DFT results

crystal, space group, system, measured, functional, result
SnGeSeTe, R3m, "(11-20) surface, 4.2 Å film", -, r²SCAN+rVV10, EA 3.88 eV
Pt, Fm-3m, "(110) surface, 9.8 Å film", work function 5.4 eV ((110) face), DFT-PBE, work function φ 5.23 eV